C4H4CaO6 (C2/c): calculated and measured properties

Volume. Calculations give 9.14 Å³/atom with r2SCAN+rVV10. In the lab it is 9.39 Å³/atom (298 K, diffraction).